With PET-MAD-S 1.6 (machine-learned potential), we obtain for Br2Li4Se2Sr in P4/mmm an elastic constant C44 of 8.81 GPa, a Poisson's ratio (Hill average) of 0.293, a longitudinal speed of sound in a polycrystal of 3.646 km/s, a transverse speed of sound in a polycrystal of 1.974 km/s and an elastic Debye temperature of 222.2 K.

Calculations on AlAsGaSb in P3m1 with PET-MAD-S 1.6 (machine-learned potential) yield an elastic constant C44 of 27.75 GPa.

With SevenNet-0 (machine-learned potential), we obtain for the strontium zirconium titanium oxide Sr3ZrTi2O9 in P-3m1 an elastic constant C44 of 95.62 GPa.

With MACE-MPA-0+D3(BJ) (machine-learned potential), we obtain for InGaSe2 in R3m an elastic constant C44 of 10.39 GPa and a Poisson's ratio (Hill average) of 0.251.

With EAM (force field), we obtain for intermetallic MoAg in R-3m an elastic constant C44 of 30.82 GPa, a Poisson's ratio (Hill average) of 0.365, a longitudinal speed of sound in a polycrystal of 4.327 km/s, a transverse speed of sound in a polycrystal of 1.994 km/s and an elastic Debye temperature of 258.1 K.

With DFT (LDA), we obtain for HgTe in P3221 (remark: doubtful: it relaxed to a cell whose proportions differ from the given one's by over 8%) an elastic constant C44 of 32.48 GPa, a Poisson's ratio (Hill average) of -0.392, a longitudinal speed of sound in a polycrystal of 1.618 km/s, a transverse speed of sound in a polycrystal of 1.295 km/s and an elastic Debye temperature of 137.0 K. When HgTe (F-43m) is measured, the Poisson's ratio is 0.344 (isotropic average of measured elastic constants) and the longitudinal speed of sound is 2.76 km/s (298 K). When HgTe (sphalerite, F-43m) is measured, the Debye temperature is 142 K (0 K).

With PET-MAD-S 1.6 (machine-learned potential), we obtain for Cd7MgS6Se2 in P3m1 an elastic constant C44 of 13.35 GPa, a Poisson's ratio (Hill average) of 0.376, a longitudinal speed of sound in a polycrystal of 4.084 km/s, a transverse speed of sound in a polycrystal of 1.822 km/s and an elastic Debye temperature of 207.0 K.

Calculations on the cobalt platinum silicide CoPtSi4 in R-3m with PET-OMat-S (machine-learned potential) yield an elastic constant C44 of 31.78 GPa, a Poisson's ratio (Hill average) of 0.374, a longitudinal speed of sound in a polycrystal of 5.454 km/s, a transverse speed of sound in a polycrystal of 2.447 km/s and an elastic Debye temperature of 336.8 K.

Calculations on the indium gallium phosphide InGaP2 in P-4m2 (with the lattice vectors of InGaAs2) with PET-OMat-S (machine-learned potential) yield an elastic constant C44 of 39.72 GPa, a Poisson's ratio (Hill average) of 0.127, a longitudinal speed of sound in a polycrystal of 4.495 km/s, a transverse speed of sound in a polycrystal of 2.940 km/s and an elastic Debye temperature of 320.9 K.

Calculations on the indium gallium aluminum nitride InGaAl4N6 in P3m1 with PET-OMat-S (machine-learned potential) yield an elastic constant C44 of 92.82 GPa.

With SevenNet-l3i5 (machine-learned potential), we obtain for intermetallic Au2AgGa in P-6m2 (remark: doubtful: it relaxed to a cell whose proportions differ from the given one's by over 8%) an elastic constant C44 of 21.69 GPa, a Poisson's ratio (Hill average) of 0.442, a longitudinal speed of sound in a polycrystal of 2.901 km/s, a transverse speed of sound in a polycrystal of 0.937 km/s and an elastic Debye temperature of 121.0 K.

With PET-OMat-S (machine-learned potential), we obtain for the indium gallium phosphide In2GaP3 in P3m1 (with the lattice vectors of In2GaAs3) an elastic constant C44 of 28.56 GPa, a Poisson's ratio (Hill average) of 0.141, a longitudinal speed of sound in a polycrystal of 4.348 km/s, a transverse speed of sound in a polycrystal of 2.810 km/s and an elastic Debye temperature of 303.3 K.